Calculated properties

| Crystal | Space group | System | experiment | Functional | Result |
|---|---|---|---|---|---|
| bcc K | - | - | density = 0.86 g/cm³ (cubic, 293 K) | PBE | density 0.902 g/cm³ |
| F2Mg | P-3m1 | - | F2Mg (P42/mnm): static permittivity = 5.1 (ceramic, hot-pressed) | PBE+D3(BJ) | static permittivity 4.2 |
| ordered Si0.5Ge2.5N4 | I-4 | (001) biaxial strain, ε = -0.75% | - | LAK | mean electron mass 0.27 m_e |
| Fe6CoNi | P4/mmm | - | - | PBEsol | density 8.530 g/cm³; mean distance to the nearest neighbour 2.424 Å; lattice constant a 3.975 Å; lattice constant c 5.577 Å; mean distance from the Co site to its 14 nearest neighbours 2.585 Å |
| O4TaY | P2_1 | (001) biaxial strain, ε = -1% | unstrained O4TaY (P2/c): volume = 12.21 Å³/atom (diffraction) | PET-OMat-S+D3(BJ) (machine-learned potential) | volume 11.7 Å³/atom |
| ordered In1.5Al0.5BN3 | P31m | - | - | r²SCAN | mean electron mass 0.20 m_e |
| BaHgO2 | R-3m | - | - | PBEsol | energy of formation -1.68 eV/atom |
| alpha-Sc | - | - | - | PBE | density of states within about 0.2 eV of the Fermi level 2.018 states/eV per atom |